Simulation summary

CaMgHf2N4 (R-3m) by HSE06 hybrid DFT => calculated smallest direct gap 2.80 eV, calculated electronic band gap Eg with SOC included 1.72 eV
monoclinic GaAlO3 (C2/m) by HSE06 hybrid DFT => calculated smallest direct gap 5.22 eV, calculated electronic band gap Eg with SOC included 5.15 eV, density ρ 4.89 g cm⁻³, energy relative to competing phases 1 meV/atom [experiment: GaAlO3 (alloy, R-3c): band gap = 6.45 eV (film, XPS energy-loss onset)]